{"compound": "K₂TeI₄", "space_group": "No. 123", "system": "non-spin-polarized", "method": "r²SCAN", "calculated band gap [eV]": 1.04}
{"compound": "Sc2Ge2O7", "space_group": "C2/c", "method": "HSE", "calculated band gap [eV]": 5.51}
{"compound": "K2CuP", "space_group": "Cmcm", "method": "an optimally tuned hybrid with spin-orbit coupling", "calculated band gap [eV]": 2.25}
{"compound": "Al₂ZnSe₄", "space_group": "No. 227", "method": "HSE", "calculated band gap [eV]": 2.50, "measured": "Al2ZnSe4 (phase not stated): band gap 3.68 eV (single crystal, 10 K, direct, A exciton series limit, E||c, excitonic reflection spectra)"}
{"compound": "YTlGe₂O₇", "space_group": "No. 5", "method": "HSE", "calculated band gap [eV]": 3.65}
{"compound": "LiNbWO6", "space_group": "R3", "method": "HSE", "calculated band gap [eV]": 4.46}
{"compound": "Sb2Se3", "space_group": "P63mc", "method": "HSE06 with spin-orbit coupling", "calculated band gap [eV]": 0.92, "measured": "Sb2Se3 (Pnma): band gap 1.2 eV (300 K)"}
{"compound": "LiPO₂F₂", "space_group": "No. 12", "method": "r²SCAN", "calculated band gap [eV]": 6.51}
{"compound": "ThCr2Si2-type Co₂ScSi₂", "method": "DFT-LDA", "calculated band gap [eV]": 0.00}
{"compound": "B₂S₃", "space_group": "No. 176", "method": "HSE", "calculated band gap [eV]": 2.88, "measured": "B2S3 (phase not stated): band gap 3.7 eV"}
{"compound": "Ru₂WVTa₄", "space_group": "No. 139", "method": "r2SCAN+rVV10", "calculated band gap [eV]": 0.00}
{"compound": "NaPS₃", "space_group": "No. 161", "method": "HSE", "calculated band gap [eV]": 2.76}
{"compound": "BiAgP₂Se₆", "space_group": "No. 149", "method": "HSE", "calculated band gap [eV]": 2.18, "measured": "BiAgP2Se6 (R-3): band gap 1.4 eV (powder, 295 K, diffuse reflectance)"}
{"compound": "BeNH", "space_group": "No. 175", "method": "HSE", "calculated band gap [eV]": 3.91}
{"compound": "Ti₂O₃F₂", "space_group": "No. 8", "method": "HSE", "calculated band gap [eV]": 3.13}
{"compound": "WO₃", "space_group": "No. 161", "method": "r2SCAN+U", "calculated band gap [eV]": 2.69, "measured": "WO3 (P21/c): band gap 2.76 eV"}